DFT results

According to DFT-r2SCAN, RbCdIn2P3 (P3m1) has an average volume per atom of 27 A^3/atom.
According to DFT-r2SCAN, Ba2Zn(BO3)2 (R-3m) has an average volume per atom of 12 A^3/atom. In experiments on Ba2Zn(BO3)2 (Pca21), the volume is 15.12 Å³/atom (diffraction).
According to r2SCAN+U, CrWCl6 (R-3) has an average volume per atom of 22 A^3/atom.
At the DFT-PBE level, YbNi3Si2 (P6/mmm) shows an average volume per atom of 14 A^3/atom.
According to DFT-r2SCAN, double perovskite Ca2MnReO6 (P2_1/c) has an average volume per atom of 12 A^3/atom.
According to DFT-HSE06, Ho2(BF4)3F3 (R3c) has an average volume per atom of 13 A^3/atom.
At the DFT-HSE06 level, Tl3NbTe4 (I-43m) shows an average volume per atom of 37 A^3/atom.
At the DFT-r2SCAN level, ZnFe2TcO6 (R3) shows an average volume per atom of 10 A^3/atom.